Simulation summary

| Formula | Symmetry | Case | Method | Remark | Result | expt. |
|---|---|---|---|---|---|---|
| BaSrW2O8 | I-4m2 | - | GGA-PBEsol | - | electron band mass 1.08 m₀ | - |
| Hg4S2SeTe | C2/m | using the Pb4S2SeTe cell parameters | GGA-PBEsol | doubtful: a control may not isolate what it is meant to, or may not be quite as described | calculated band-gap energy 0.0 eV | - |
| BaAg2SiTeS2Se | Cm | - | GGA-PBEsol | - | harmonic average of the effective mass of holes over crystal directions 0.411 m₀; maximum zone-centre vibrational frequency of the computational cell 513.7 cm^-1 | - |
| EuTi2Ir2 | I4/mmm | - | HSE | - | cell volume per atom 20 Å^3/atom | - |
| InSnAs | F-43m | - | DFT-LDA | doubtful: the cell is unstable against strain in DFT | elastic stiffness c11 45.03 GPa; elastic stiffness c12 48.28 GPa; elastic stiffness c44 -19.20 GPa | - |
| AlAsS4 | I-4 | - | GGA-PBEsol | - | calculated band-gap energy 1.4 eV | - |
| InAlSb2 | Pmm2 | - | r²SCAN+D4 | - | calculated band-gap energy 0.9 eV | - |
| RuPdGe2 | P4/mmm | - | GGA-PBEsol | - | elastic stiffness c13 160.8 GPa; elastic stiffness c33 204.9 GPa; elastic stiffness c44 38.84 GPa; direction-averaged Drude plasma frequency 5.474 eV; intraband plasma frequency ωp (E ∥ ab) 5.457 eV; intraband plasma energy for polarisation parallel to the c axis 5.508 eV | - |
| ZrNbO4F | P2221 | - | HSE | - | enthalpy of formation -3.2 eV atom⁻¹ | - |
| Zn2GeSiP4 | I-4 | on the lattice of Zn2GeSiAs4 | HSE | - | calculated minimum direct energy gap 1.943 eV | - |
| BaLaCuS3 | Cmcm | - | r²SCAN | - | harmonic average of the effective mass of holes over crystal directions 0.857 m₀ | - |
| WN | P63mc | - | optB88-vdW | - | electronic DOS in a window of about ±0.4 eV centered on the Fermi energy 0.380 states/eV per atom | - |
| MnPtO4 | I41md | - | HSE | not the ground state | magnetic moment per atom 0.5 μB/atom | - |
| Hg2Mg3S2Te3 | Imm2 | - | GGA-PBEsol | without LO-TO splitting | top zone-centre optical mode 317 cm^-1 | - |
| InHBr | Immm | - | HSE | - | calculated band-gap energy 2.0 eV | - |
| Sc2GaN3 | I4/mmm | - | HLE16 | - | calculated minimum direct energy gap 0.854 eV | - |
| ZrAuCuAl | F-43m | - | r²SCAN | - | enthalpy of formation -0.5 eV atom⁻¹ | - |
| RbICl2 | P63/mmc | - | GGA-PBEsol | - | electron band mass 0.96 m₀ | - |
| BiSbTe5 | Cm | -1% [010] uniaxial strain | DD-r²SCANH | - | calculated band-gap energy 0.8 eV | - |
| Nb | Fddd | - | r²SCAN+SOC | - | electronic DOS in a window of about ±0.2 eV centered on the Fermi energy 1.063 states/eV per atom; mean Fermi speed 5.805 10⁵ m/s | - |
| ScInN2 | R-3m | - | HSE | - | calculated band-gap energy 3.1 eV | - |
| LaIn2Al2 | I4/mmm | - | PET-MAD-S 1.6 (machine-learned potential) | - | enthalpy of formation -0.4 eV atom⁻¹ | - |
| W5Cr | P4/mmm | using the V5Cr cell parameters | r²SCAN+rVV10 | - | calculated band-gap energy 0.0 eV | - |
| Fr2NbOF5 | I4mm | -1.5% [100] uniaxial strain | r²SCAN+rVV10 | - | strain energy 0.232 meV atom⁻¹; tension-positive uniaxial stress -0.252 GPa | - |
| C | Fd-3m | -0.5% [110] uniaxial strain | AIREBO (force field) | - | cell volume per atom 6 Å^3/atom | unstrained C (Fd-3m): volume = 5.67 Å³/atom (313 K, diffraction) |
| TiIrRhPt | Pmmm | +1.5% uniaxial strain along [100] | GGA-PBEsol | - | lowest zone-centre optic mode frequency (negative when imaginary) 126.5 cm^-1 | - |
| MgPd2Sb | Immm | - | r²SCAN | - | cell volume per atom 17 Å^3/atom | - |
| GaN | R3m | ε_biax = +1.6% in the (0001) plane | Tersoff (force field) | - | cell volume per atom 12 Å^3/atom | unstrained GaN (P63mc): volume = 11.52 Å³/atom (diffraction) |
| Pt2P3N | P21 | - | r²SCAN | - | lattice constant a 5.525 Å; unit-cell edge length b 5.536 Å; unit-cell edge length c 5.570 Å; ρ 9.689 g/cm^3; average nearest-neighbour interatomic distance 2.043 Å; β (conventional cell) 90.44 degrees | - |
| Sn5S2Se3 | R-3m | using the Pb5S2Se3 cell parameters | HISS+SOC | doubtful: the gap is so narrow that the bands may be crossed or inverted | calculated minimum direct energy gap 0.055 eV | - |
| ScZr2Al | P4/mmm | - | GGA-PBEsol | - | elastic stiffness c33 136.7 GPa; elastic stiffness c44 68.71 GPa; direction-averaged Drude plasma frequency 3.337 eV; intraband plasma frequency ωp (E ∥ ab) 3.192 eV; intraband plasma energy for polarisation parallel to the c axis 3.611 eV; directionally averaged resistivity–mean free path product 15.34 10⁻¹⁶ Ω m² | - |
| LaAu2AgAl2 | P-3m1 | using the SrAu2AgAl2 cell parameters | DFT-LDA | - | calculated band-gap energy 0.0 eV | - |